With DD-PBE0, we obtain for substitutional yttrium on the lutetium site (YLu) in La2LuScO6 in P-6m2 (1 in 4) a computed widest gap near the Fermi level of 5.599 eV and a computed gap between filled and empty levels of 5.599 eV.
With r2SCAN, we obtain for SrCa2Zn2 in I4/mmm a formation energy of -0.10 eV per atom.
With PBEsol, we obtain for a (11-20)-oriented surface of KBiSTe in R3m (6.4 Å film) an electron affinity of 3.39 eV.
Calculations on substitutional antimony on the tin site (SbSn) (next to 2 Ge and 2 Si) in Sn2Ge5Si9 in P1 (1 in 4) with HSE06 yield a computed widest gap near the Fermi level of 0.845 eV and a computed gap between filled and empty levels of 0.000 eV.
With r2SCAN, we obtain for a (110)-oriented surface of V4W3Mn in P4/mmm (6.4 Å film) a mean distance to the nearest neighbour of 2.529 Å, a distance between the film's outermost nuclei of 4.328 Å and a shortest distance between two atoms of 2.331 Å.
With r2SCAN, we obtain for Ba3LaTe4 in Cmmm a lattice constant a of 9.792 Å, a lattice constant b of 13.78 Å and a lattice constant c of 4.849 Å.
Calculations on a neutral palladium monovacancy (VPd) (8-fold site) in MgTi2Pd4Zn in R-3m (32-atom cell, from the pure elements) with r2SCAN yield a formation energy of 1.80 eV.
With HISS+SOC, we obtain for a (010)-oriented surface of Sr2YTaO6 in P2_1/c (5.9 Å film) a computed band gap of 5.00 eV. As measured, bulk Sr2YTaO6 (P21/c) has an optical gap of 4.7 eV (at room temperature, from the onset of optical absorption).
With PBEsol, we obtain for the (001) surface of Pt4Ag in C2/m (12.0 Å film) a surface energy of 2.29 J/m².
Calculations on a neutral indium monovacancy (VIn) in In2STe2 in Cm (35-atom cell, from the pure elements) with r2SCAN (remark: doubtful: the cell, or its vacuum, may be too small for this result) yield a formation energy of 3.29 eV.
Calculations on a (110)-oriented surface of Na4InBr5 in I4/m (13.5 Å film) with HSE06 yield a computed band gap of 3.41 eV.
Calculations on substitutional bismuth on the strontium site (BiSr) in SrCu2O3 in Cmmm (1 in 6) with r2SCAN yield a density of states within about 0.4 eV of the Fermi level of 0.311 states/eV per atom.
With BEEF-vdW, we obtain for Cd substituting for Al in Ga6AlAs5Sb2 in R3m (1 in 4) (remark: doubtful: the moment doesn't fit the electron count, so bands are partly filled on this k-mesh) a net spin moment of the cell of 0.631 μB and a largest spin moment on one atom of 0.070 μB.
Calculations on a (110)-oriented surface of LaPd2Sn2 in C2/m (13.0 Å film) with r2SCAN yield a mean distance to the nearest neighbour of 2.732 Å, a distance between the film's outermost nuclei of 12.04 Å and a shortest distance between two atoms of 2.636 Å.
With PET-OMat-S (machine-learned potential), we obtain for RbTl2ClBr2 in Cm a shear modulus (Hill average) of 6.82 GPa, a Young's modulus (Hill average) of 17.76 GPa, a highest zone-centre vibration of the computed cell of 128.2 cm⁻¹, an energy of mixing from Tl3ClBr2 and Rb3ClBr2 in the P-3m1 structure of -0.631 meV/atom, a Poisson's ratio (Hill average) of 0.302 and a longitudinal speed of sound in a polycrystal of 2.207 km/s.
With r2SCAN, we obtain for a (100)-oriented surface of Zr2Al3 in Fdd2 (7.2 Å film) a surface energy of 1.87 J/m².